First-principles data

Q: What does HSE06 give for chalcopyrite BeSiAs2?
A: The calculated E_g (direct) is 1.66 eV and the calculated band gap including spin-orbit coupling is 1.55 eV.

Q: What does r2SCANh give for LaTiSbO6 (P312)?
A: The calculated E_g (direct) is 4.55 eV, the mass per unit volume is 5.52 g/cm³ and the formation energy ΔE_cp relative to the most competing phases is 7 meV/atom.

Q: What does HSE06 give for orthorhombic InBr (indium(I) bromide) (Cmcm)?
A: The calculated E_g (direct) is 1.67 eV.
Experiment gives it a smallest direct gap of 2.33 eV (2 K, polarised reflection).

Task: estimate the HSE06 result for Cs2KSbCl6 (Fm-3m).
Answer: calculated E_g (direct) 4.20 eV and calculated band gap including spin-orbit coupling 4.05 eV